In experiments on PbO2 (P42/mnm), the volume is 13.88 Å³/atom (diffraction). Calculations on beta-plumbic oxide (space group P4$_2$/mnm, tetragonal) with PBEsol yield a volume of 14.2 Å³/atom.

Calculations on Hf$_3$Rh$_2$Cu (space group P4/mmm, tetragonal) (at the lattice parameters of Hf$_3$Co$_2$Cu) with PBEsol (remark: without LO-TO splitting) yield a highest zone-center phonon frequency of 182 cm-1.

With vdW-DF-cx, we obtain for SnHgS$_2$ (space group P3m1, trigonal) (remark: doubtful: it relaxed to a cell whose proportions differ from the given one's by over 8%) a volume of 23.7 Å³/atom.

Calculations on CoPt$_2$Pd (space group P4/mmm, tetragonal) with HSE06 yield a density of states within about 0.2 eV of the Fermi level of 0.414 states/eV per atom, a spin polarisation near the Fermi level of -9.80 %, a shear modulus (Hill average) of 75.33 GPa, a Young's modulus (Hill average) of 201.2 GPa, an elastic constant C11 of 359.3 GPa and an elastic constant C12 of 92.22 GPa.

Experiment gives ZnP2 (phase not stated) a density of 3.51 g/cm³. With HSE06, we obtain for zinc diphosphide (space group Pna2$_1$, orthorhombic) a lattice constant a of 9.299 Å, a lattice constant b of 5.136 Å, a lattice constant c of 5.023 Å, a density of 3.525 g/cm³ and a mean distance to the nearest neighbour of 2.238 Å.

With PET-OMat-S (machine-learned potential), we obtain for WRuCoNi (space group Pmmm, orthorhombic) (biaxial ε$_∥$ = +3%, (001) plane) an energy relative to the unstrained cell of 27.82 meV/atom and a mean in-plane stress, positive in tension of 10.94 GPa.

Calculations on ordered CdGeAs$_{0.5}$P$_{1.5}$ (space group C2, monoclinic) with r2SCAN yield a hole mass (harmonic mean over directions) of 0.157 m_e, a highest zone-centre vibration of the computed cell of 374.3 cm⁻¹ and an energy of mixing from CdGeP2 and CdGeAs2 in the I-42d structure of 2.987 meV/atom.

In experiments on unstrained C (diamond, Fd-3m), the electronic permittivity is 5.5 (table mostly at 300 K) and the refractive index is 2.42 (visible light). Calculations on cubic diamond (carbon) ([001], [110] shear strain component = +2.25%) with r2SCAN+D3(BJ)-ATM yield a lowest optical phonon at the zone centre (negative if imaginary) of 1297 cm⁻¹, a mean electronic relative permittivity of 5.792 and a long-wavelength refractive index (mean over directions) of 2.407.

Calculations on HfGeN$_2$O (space group I4mm, tetragonal) (at the lattice parameters of HfZrN$_2$O) with r2SCAN yield a mean distance to the nearest neighbour of 1.984 Å and a mean distance from the Ge site to its 5 nearest neighbours of 2.074 Å.

Calculations on Sc$_3$C (space group P6$_3$/mcm, hexagonal) with SevenNet-0 (machine-learned potential) yield a shear modulus (Hill average) of 25.47 GPa, a Young's modulus (Hill average) of 69.10 GPa, an elastic constant C11 of 123.2 GPa, an elastic constant C12 of 66.37 GPa, an elastic constant C13 of 52.41 GPa and an elastic constant C33 of 134.6 GPa.

With PBEsol, we obtain for InGa3AlP5 (space group R3m) a volume of 21.2 Å³/atom.

Calculations on TaNb$_2$Pt$_3$Al$_6$ (space group Cmmm, orthorhombic) with AM05 yield a volume of 15.3 Å³/atom.

With r2SCAN, we obtain for ordered ZnS$_{0.25}$Se$_{0.5}$Te$_{0.25}$ (space group R3m, rhombohedral) a density of 6.242 g/cm³, a mean distance to the nearest neighbour of 2.636 Å, a lattice constant a of 3.762 Å, a lattice constant c of 37.71 Å and a mean distance from the Zn site to its 6 nearest neighbours of 2.685 Å.

With PET-OMat-S+D3(BJ) (machine-learned potential), we obtain for PbSb2O6-type calcium metaantimonate (space group P$\bar{3}$1m, trigonal) (biaxial ε$_∥$ = -1.5%, (0001) plane) an energy relative to the unstrained cell of 6.003 meV/atom and a mean in-plane stress, positive in tension of -4.793 GPa.

Calculations on Sn$_6$SiC (space group P3m1, trigonal) with r2SCAN yield a density of states within about 0.2 eV of the Fermi level of 0.237 states/eV per atom.

With PBEsol, we obtain for chalcopyrite magnesium silicon diphosphide (remark: without LO-TO splitting) a highest zone-center phonon frequency of 480 cm-1.